HSE06 gives KHTe (space group #160) a theoretical minimum direct energy gap of 3.47 eV.
r2SCAN predicts that RbAcTiO4 (space group #19) has a volume per atom of 16.8 Å³ per atom.
Our DFT code (PBEsol) gives Si: silicon with 1 C and 3 O added, and 1 Si removed, structure 8a2c15 an energy referenced to the starting point of -0.15 eV.
r2SCAN+rVV10 predicts that Cs2LiScCl6 (space group #166) has a volume per atom of 26.8 Å³ per atom. When it is measured, the volume is 27.66 Å³/atom (diffraction).
PBE gives BiTh2N2 (space group I4/mmm) a formation energy per atom of -1.50 eV per atom.
VASP (PBEsol with hybrid band edges) predicts that SnO doped to 10^19.5 cm⁻³ with sodium and grown at 700 °C with the anion chemical potential a fraction 1 of the way from the anion-poor to the anion-rich limit has a log10 of the hole concentration in cm⁻³ of 19.35, an acceptor ionisation energy of 0.0606 eV, a log10 of the number of compensating elementary charges per cm³ of 16.19 and a dopant supersaturation of 0.0467 eV.
r2SCAN+rVV10 gives CsPt5GaPb2 (space group #123) a net magnetization of 0.00 μB/atom.
r2SCAN+rVV10 predicts that Tl2Pt2O7 (space group Fd-3m) has a density of 11.55 g/cm3, a formation energy ΔEcp relative to the most competing phases of -162 meV atom⁻¹ and an atomisation energy per atom of 4.27 eV per atom.
Our DFT code (LDA, rigid bands) gives NC|Si2|CH3 at +1.9% strain with 25×10¹² electrons per cm² a Stark shift of the band gap of 11 meV, a gate electrode voltage of -1.32 V and a CET of 1.67 nm.
r2SCAN predicts that LiZnAlF6 (space group #149) has a volume per atom of 9.9 Å³ per atom.
Our DFT code (LDA) gives TiC on nitride planes Al·Al·Al·Al·Al·Al·Al·Al·Al·Al·Al·Al·Al·Al on GaN at −2% strain, In in channel plane 3 (remark: planes in order from the GaN) a sheet density of 21.2 10¹²/cm², a mean barrier height ⟨ΦB⟩ of 2.45 eV, a minimum intralayer buckling δ_min of the nitride planes of 0.58 Å, a depth of the two-dimensional electron system (2DES) of 5.59 Å and an energy spacing of the quantised sub-bands of 1.17 eV.
r2SCAN+rVV10 predicts that AuInCl6 (11-3) (space group #5) has a surface energy γ of 0.20 J/m².